{"compound": "orthorhombic Zr3Ti4N7", "space_group": "Immm", "system": "(100) plane strained biaxially by -2%", "method": "DFT-PBE", "electronic density of states near the Fermi level (within about 0.4 eV) [states/eV per atom]": 0.384, "elastic strain energy [meV/atom]": 15.38, "average of the two in-plane principal stresses (tension taken as positive) [GPa]": -11.62}
{"compound": "Zn2STe", "space_group": "R3m", "method": "RPBE", "elastic tensor component C13 [GPa]": 29.61, "elastic tensor component C33 [GPa]": 96.53, "elastic tensor component C44 [GPa]": 20.09, "Poisson's ratio ν_H in the Hill approximation": 0.300, "longitudinal sound speed in the polycrystalline material [km s⁻¹]": 4.181, "transverse acoustic velocity v_T in polycrystalline form [km s⁻¹]": 2.233}
{"compound": "NbSn2", "space_group": "Fddd", "system": "+0.5% uniaxial strain along [010]", "method": "DFT-PBE", "electronic density of states near the Fermi level (within about 0.4 eV) [states/eV per atom]": 0.506}
{"compound": "trigonal Ga2NP", "space_group": "P3m1", "system": "P3m1 atomic arrangement with 12% mixed pairs", "method": "PET-OMat-S (machine-learned potential)", "enthalpy of formation [eV atom⁻¹]": -0.24}
{"compound": "rhombohedral gadolinium orthogallate", "space_group": "R3c", "method": "SevenNet-0 (machine-learned potential)", "enthalpy of formation [eV atom⁻¹]": -2.67}
{"compound": "Sn2GeSi5", "space_group": "Cm", "system": "+2% uniaxial strain along [100]", "method": "GFN1-xTB (tight binding)", "mean atomic volume [Å³/atom]": 24.5}
{"compound": "monoclinic HfSn3O8", "space_group": "C2/m", "system": "(001) plane strained biaxially by +1.6%", "method": "DFT-PBE", "calculated E_g (direct) [eV]": 1.819}
{"compound": "tetragonal PbSrGe2O6", "space_group": "P4/mmm", "system": "keeping the BaSrGe2O6 lattice", "method": "DFT-PBE", "remark": "doubtful", "electronic density of states near the Fermi level (within about 0.2 eV) [states/eV per atom]": 0.043}
{"compound": "rhombohedral LaBiFe2O6", "space_group": "R3", "system": "(0001) plane strained biaxially by +2%", "method": "RPBE", "total magnetic moment per atom [μB per atom]": 0.00}
{"compound": "tetragonal MnFePtNi", "space_group": "P4mm", "system": "-2.4% (110) biaxial strain, out-of-plane dimension fixed", "method": "DFT-PBEsol", "total magnetic moment per atom [μB per atom]": 1.78}
{"compound": "rhombohedral TaVB2", "space_group": "R-3m", "method": "DFT (LDA)", "electronic density of states near the Fermi level (within about 0.2 eV) [states/eV per atom]": 0.257, "mean magnitude of the group velocity on the Fermi surface [10⁵ m/s]": 4.545}
{"compound": "cubic Tl2TeCl6", "space_group": "Fm-3m", "system": "uniaxial [001] strain of +2%, laterally clamped", "method": "GLLB-SC", "calculated E_g (direct) [eV]": 3.789}
{"compound": "Co3S4", "space_group": "Fd-3m", "system": "+1.6% uniaxial strain along [001], other dimensions held", "method": "DFT-PBE", "average nearest-neighbour interatomic distance [angstrom]": 2.177, "minimum first-shell coordination distance d_min of Co [angstrom]": 2.142, "longest Co bond length in the first coordination shell [angstrom]": 2.274}
{"compound": "tetragonal ZnNiPCl", "space_group": "I-4m2", "method": "DFT (LDA)", "electronic density of states near the Fermi level (within about 0.2 eV) [states/eV per atom]": 0.570}
{"compound": "tetragonal lutetium nickel borocarbide", "space_group": "I4/mmm", "observed": "band gap 0 eV (a metal, no gap)", "method": "r2SCAN+rVV10", "calculated E_gap [eV]": 0.00}
{"compound": "B2 AuCd", "space_group": "Pm-3m", "method": "DFT-PBE", "electronic density of states near the Fermi level (within about 0.2 eV) [states/eV per atom]": 0.257, "mean magnitude of the group velocity on the Fermi surface [10⁵ m/s]": 14.73}
{"compound": "monoclinic PtCo3Sn2Si2", "space_group": "Pm", "system": "keeping the PtCo3Ge2Si2 lattice", "method": "DFT (r2SCAN)", "average nearest-neighbour interatomic distance [angstrom]": 2.280, "mean Sn-site bond distance (CN = 8) [angstrom]": 2.504}
{"compound": "Cs2Zn3GeAs4", "space_group": "C222", "method": "PET-OMat-S (machine-learned potential)", "mean atomic volume [Å³/atom]": 27.1}
{"compound": "monoclinic MgZn2Te3", "space_group": "Cm", "system": "+3% [100] uniaxial strain", "method": "rev-vdW-DF2", "calculated E_g (direct) [eV]": 1.114}
{"compound": "monoclinic ZrTi3Si2Ge2", "space_group": "Pm", "system": "(001) plane strained biaxially by -1%", "method": "DFT (r2SCAN)", "mean atomic volume [Å³/atom]": 15.9}
{"compound": "6H-silicon carbide", "space_group": "P63mc", "system": "(0001) plane strained biaxially by +4.5%", "observed": "unstrained SiC (6H, P63mc): a = 3.08, c = 15.12 Å (298 K), density 3210 kg/m³ (300 K)", "method": "DFT-PBEsol", "lattice constant a [angstrom]": 3.219, "lattice parameter c [angstrom]": 14.99, "ρ_calc [g/cm3]": 2.970, "average nearest-neighbour interatomic distance [angstrom]": 1.898, "minimum first-shell coordination distance d_min of Si [angstrom]": 1.895, "longest Si bond length in the first coordination shell [angstrom]": 1.955}
{"compound": "rhombohedral Li2HfMoO6", "space_group": "R3", "system": "-0.5% [0001] uniaxial strain", "method": "HSE06@PBE", "calculated E_gap [eV]": 4.37}
{"compound": "tetragonal Sn2ZrTiO6", "space_group": "P4mm", "method": "DFT-PBE", "lowest q = 0 optical phonon frequency ν_opt (minus sign if imaginary) [1/cm]": -46.59, "average high-frequency dielectric constant": 6.394, "mean long-wavelength refractive index": 2.529, "Δn (n_e − n_o)": -0.038}
{"compound": "AgAl", "space_group": "Pmmn", "system": "+2.4% biaxial strain in the (010) plane, other dimensions held", "method": "DFT-PBEsol", "density of states at the Fermi level [states/eV per atom]": 0.259}
{"compound": "rhombohedral Sn4GeSTe4", "space_group": "R3m", "system": "+3% (11-20) biaxial strain, out-of-plane dimension fixed", "method": "DFT-PBE", "calculated E_g (direct) [eV]": 0.433}
{"compound": "tetragonal KNaAl2Te4", "space_group": "I422", "method": "vdW-DF-cx", "lowest q = 0 optical phonon frequency ν_opt (minus sign if imaginary) [1/cm]": 53.28}
{"compound": "rhombohedral CdPSe3", "space_group": "R-3", "system": "(0001) plane strained biaxially by -2%", "method": "rev-vdW-DF2", "mean atomic volume [Å³/atom]": 24.3}
{"compound": "B1 barium sulphide", "observed": "density 4.25 g/cm³ (cubic, 298 K), a = 6.39 Å (rock salt)", "method": "DFT-PBE", "ρ_calc [g/cm3]": 4.239, "average nearest-neighbour interatomic distance [angstrom]": 3.213, "lattice constant a [angstrom]": 6.426, "mean Ba-site bond distance (CN = 6) [angstrom]": 3.213}
{"compound": "MoSn3S8", "space_group": "R-3m", "method": "PW91", "mean atomic volume [Å³/atom]": 24.4}
{"compound": "stannous oxide", "system": "sheet", "method": "DFT-PBE", "enthalpy of formation [eV atom⁻¹]": -1.23}
{"compound": "Ru", "space_group": "Fm-3m", "observed": "Ru (P63/mmc): shear modulus 172.6 GPa; Ru (cph, P63/mmc): Young's modulus 417 GPa", "method": "DFT (r2SCAN)", "electronic density of states near the Fermi level (within about 0.2 eV) [states/eV per atom]": 1.036, "mean magnitude of the group velocity on the Fermi surface [10⁵ m/s]": 7.106, "VRH shear modulus G [GPa]": 203.6, "E_VRH [GPa]": 507.8, "elastic tensor component C11 [GPa]": 514.0, "elastic tensor component C12 [GPa]": 244.6}
{"compound": "Al5P4As", "space_group": "I-4", "system": "-1.2% uniaxial strain along [001]", "method": "PBE+D3(BJ)", "elastic strain energy [meV/atom]": 0.753, "longitudinal stress in uniaxial tension (+) or compression (−) [GPa]": -0.950}